[DFT (PBEsol)] HfPt2S6 (space group P-31m) (remark: doubtful: it includes the strain energy of another functional's geometry): E_form = -0.8 eV atom⁻¹
[rev-vdW-DF2] LiSc2Ga2 (space group P4/mbm) (remark: doubtful: it includes the strain energy of another functional's geometry): E_form = -0.5 eV atom⁻¹
[DFT (PBEsol)] Ni2Ag3 (space group C2/m): E_form = 0.2 eV atom⁻¹
[DFT (PBEsol)] Sc3AlN4 (space group R-3m): E_form = -1.9 eV atom⁻¹
[r2SCAN+D3(BJ)] As2Se3 (space group C2/m) (remark: doubtful: it includes the strain energy of another functional's geometry): E_form = -0.1 eV atom⁻¹ [measured: As2Se3 (P21/c): formation enthalpy -85.9 kJ/mol, or -0.178 eV per atom (at 298 K, by fluorine combustion calorimetry)]
[DFT (PBE)] CoMoGe2 (space group P2_1) (remark: doubtful: it includes the strain energy of another functional's geometry): E_form = 0.0 eV atom⁻¹
[PET-OMAD-S (machine-learned potential)] InPbTe2 (space group R-3m): E_form = -0.3 eV atom⁻¹
[DFT (PBE)] Al2NP (space group P3m1) (remark: doubtful: it includes the strain energy of another functional's geometry): E_form = -0.7 eV atom⁻¹
[DFT (LDA)] FeB-type TiSi (space group Pnma): E_form = -0.9 eV atom⁻¹ [measured: formation enthalpy -39.2 kcal/mol (298 K)]
[DFT (PBEsol)] Ga3PN2 (space group P-1): E_form = -0.1 eV atom⁻¹
[DFT (LDA)] Co3Ni2Si10 (space group C2/m): E_form = -0.5 eV atom⁻¹
[DFT (r2SCAN)] Sn4Se5S3 (space group P1): E_form = -0.4 eV atom⁻¹
[SCAN] YAlO3 (space group R-3c) (remark: doubtful: it includes the strain energy of another functional's geometry): E_form = -3.7 eV atom⁻¹ [measured: YAlO3 (perovskite, Pnma): formation enthalpy -1813.4 kJ/mol (298 K)]
[PW91] MgTiNi2Bi2 (space group R3m) (remark: doubtful: it includes the strain energy of another functional's geometry): E_form = -0.3 eV atom⁻¹
[PET-OMat-S (machine-learned potential)] Hf2TaS5Se (space group Cm), sheet, 1 layer (remark: doubtful: it includes the strain energy of another functional's geometry): E_form = -1.3 eV atom⁻¹
[DFT (LDA)] Bi2SeSCl2 (space group Pmc2_1) (remark: doubtful: it includes the strain energy of another functional's geometry): E_form = -0.8 eV atom⁻¹
[PET-OMat-S+D3(BJ) (machine-learned potential)] MoSeTe (space group Cm): E_form = -0.5 eV atom⁻¹
[DFT (PBEsol)] Hf2NbTi2C5 (space group Imm2): E_form = -0.9 eV atom⁻¹
[r2SCAN+rVV10] SnPbO2, two-dimensional (2D) nanosheet (remark: doubtful: it includes the strain energy of another functional's geometry): E_form = -1.4 eV atom⁻¹
[RPBE] Li2FCl (space group P3m1) (remark: doubtful: it includes the strain energy of another functional's geometry): E_form = -2.2 eV atom⁻¹
[rVV10] Sn2AsPCl2 (space group Pm): E_form = -0.4 eV atom⁻¹
[DFT (LDA)] VSSe (space group P63mc), sheet, 1 layer (remark: doubtful: it includes the strain energy of another functional's geometry): E_form = -0.8 eV atom⁻¹
[DFT (r2SCAN)] Hf3ZrN4 (space group Pm-3m): E_form = -2.0 eV atom⁻¹
[DFT (LDA)] AlNbO4 (space group Cmc2_1) (remark: doubtful: it includes the strain energy of another functional's geometry): E_form = -3.1 eV atom⁻¹
[r2SCAN+rVV10] HfZr2Ti2N5 (space group Immm) (remark: doubtful: it includes the strain energy of another functional's geometry): E_form = -2.0 eV atom⁻¹
[PBE+D4] GaS (space group R-3m) (remark: doubtful: it includes the strain energy of another functional's geometry): E_form = -0.7 eV atom⁻¹ [measured: GaS (P63/mmc): formation enthalpy -50 kcal/mol (298 K)]
[RPBE] Hf2ZrTiO8 (space group P2) (remark: doubtful: it includes the strain energy of another functional's geometry): E_form = -3.2 eV atom⁻¹
[PET-OMat-S (machine-learned potential)] Sc5InN6 (space group C2/m): E_form = -1.6 eV atom⁻¹
[DFT (PBEsol)] Al5InPAs5 (space group Pm): E_form = -0.4 eV atom⁻¹
[MACE-MPA-0+D3(BJ) (machine-learned potential)] Be2Zn3O5 (space group Imm2): E_form = -2.0 eV atom⁻¹
[PBE+D3(BJ)] epsilon-Ag3Sn (space group Pmmn) (remark: doubtful: it includes the strain energy of another functional's geometry): E_form = 0.0 eV atom⁻¹ [measured: formation enthalpy -16.7 kJ/mol, or -0.0433 eV/atom (ε, 298 K, nominal composition Ag0.744Sn0.256, tin solution calorimetry)]
[DFT (PBEsol)] Au6CdZrSe6 (space group R3): E_form = -0.2 eV atom⁻¹